Computed values

Q: What does PBEsol give for Fe₄MnW (P6₃mc, No. 186)?
A: The volume is 11 Å³/atom.

Q: What does PBEsol give for AsBrK₂Li₂ (R3m, No. 160) (under 2 GPa pressure)?
A: The volume is 29 Å³/atom.

Task: estimate the r2SCAN+D3(BJ) result for AuInO₂ (P4/mmm, No. 123).
Answer: volume 15 Å³/atom

Task: estimate the PET-MAD-S 1.6 (machine-learned potential) result for BrCu₂N₂Nb (P6̄m2, No. 187) (biaxial ε_∥ = +3%, (101̄0) plane).
Answer: volume 13 Å³/atom

Q: What does PET-OMAD-S+D3(BJ) (machine-learned potential) give for Ga₄S₃Se (P3m1, No. 156) (biaxial ε_∥ = +2.4%, (0001) plane)?
A: The volume is 22 Å³/atom.

Q: What does PBE give for O₈Si₃Sn (Pmm2, No. 25) (uniaxially strained by -2% along [001])?
A: The volume is 9 Å³/atom.

Measurements on unstrained Au2Pb (Fd-3m) find a volume of 20.75 Å³/atom (diffraction).
Task: estimate the PET-OMat-S (machine-learned potential) result for C15 Au₂Pb (biaxial ε_∥ = -2%, (001) plane).
Answer: volume 22 Å³/atom

Q: What does SevenNet-l3i5+D3(BJ) (machine-learned potential) give for W2SeTe3 (P3m1)?
A: The volume is 23 Å³/atom.

In the lab, HgTe (F-43m) shows a volume of 33.50 Å³/atom (diffraction).
Task: estimate the BLYP+D3(BJ) result for HgTe (F4̄3m, No. 216).
Answer: volume 34 Å³/atom

Task: estimate the AM05 result for orthorhombic perovskite CdHfO₃.
Answer: volume 12 Å³/atom

Q: What does SevenNet-l3i5+D3(BJ) (machine-learned potential) give for Mg₃O₄Zn (Pm3̄m, No. 221)?
A: The volume is 9 Å³/atom.

Experiment gives Si3N4 (P63/m) a volume of 10.39 Å³/atom (150 K, diffraction).
Task: estimate the SevenNet-0+D3(BJ) (machine-learned potential) result for willemite-II Si3N4 (I-43d).
Answer: volume 10 Å³/atom